First-principles data

Formula & Space group & System & Method & Remark & Result & expt. \\
\hline
Ti$_6$VIr$_5$ & Cmmm & - & r²SCAN & - & shear modulus 88 GPa; modulus of elasticity in tension 233 GPa & - \\
orthorhombic ZnSnN2 & Pna21 & (110) surface & r²SCAN & may be polar & surface energy γ 1.60 J m-2 & - \\
ZnXe7I8F56(11-1) slab & C2/m & - & r2SCAN+rVV10 & - & surface energy γ 0.18 J m-2 & - \\
tau-Co$_{20}$Al$_3$B$_6$ & - & - & GGA-PBEsol & - & maximum magnetic moment on an individual atom 1.12 Bohr magnetons; net magnetization 0.73 T; unsigned degree of spin polarisation at E$_F$ 55 %; min(E$_{non}$-FM) − E$_{FM}$ 33 meV per magnetic atom & ordered moment 0.6 μB (for Co, thermomagnetic measurement), saturation moment per atom 0.41 μB (Cr23C6 type) \\
Fe4Ir & I4/m & (231) surface & r²SCAN & - & WF 4.36 eV & - \\
Mg$_2$Cu$_3$Zn & R$\bar{3}$m & - & r2SCAN+rVV10 & - & Wulff-averaged surface energy 1.585 J m-2; flatness of the equilibrium crystal shape 1; Wulff shape elongation 1; sphericity of the equilibrium crystal shape 0.98; formation energy at a particle size of 5 nm 0.011 eV/atom & - \\
K$_3$VSe$_4$ & I$\bar{4}$2m & - & r²SCAN & - & magnetic moment 0.00 μB/atom & - \\
TbIrGa3 & Pnma & (001) surface & r²SCAN & - & surface energy γ 1.42 J m-2 & - \\
CuPt-ordered Ga2AsP & R3m & - & G₀W₀@r2SCAN & - & theoretical G0W0 band gap 2.10 eV & Ga2AsP (alloy, F-43m): band gap 2.0 eV (300 K) \\
half-Heusler MnPtSn & - & (311) facet & r²SCAN & - & surface energy γ 1.29 J m-2 & - \\
Cd$_3$TeSe$_2$ & Imm2 & - & r²SCAN & - & theoretical smallest direct gap 0.90 eV & - \\
Ti$_3$SnO$_8$ & Immm & - & r2SCAN+U & - & shear modulus 112 GPa; modulus of elasticity in tension 287 GPa & - \\